Computed values

Q: What does optB86b-vdW give for IrTeSe (P3m1)?
A: The volume per atom is 22.1 Å3/atom.

Task: estimate the r²SCAN result for CsLiO (P21/c).
Answer: formation enthalpy -1.52 eV/atom

Q: What does r²SCAN give for cubic Mg3In (No. 225)?
A: The volume per atom is 22.1 Å3/atom.

Q: What does r²SCAN+D4 give for tetragonal dimercury difluoride (HgF) (No. 139)?
A: The calculated bandgap energy is 1.74 eV.

Q: What does r²SCAN+rVV10 give for CsRb2OBr (P4/mmm)?
A: The crystallographic density Dx is 3.93 g/cm³, the energy relative to competing phases is 45 meV/atom and the E_coh per atom is 2.82 eV/atom.

Q: What does r²SCAN+rVV10 give for rhombohedral NaLi3I4 (No. 166) (remark: without LO-TO splitting)?
A: The highest phonon wavenumber at q = 0 (without LO–TO splitting) is 298 cm⁻¹.

Task: estimate the r²SCAN result for Zn2SiO4 (I-4).
Answer: magnetic moment 0.00 μB/atom

Q: What does r²SCAN+rVV10 give for demicheleite-(Cl) (bismuth thiochloride)?
A: The formation enthalpy is -0.83 eV/atom.
As measured, BiSCl (Pnma) has a formation enthalpy of -208 kJ/mol (give or take 0.023, at 298 K, from decomposition pressures).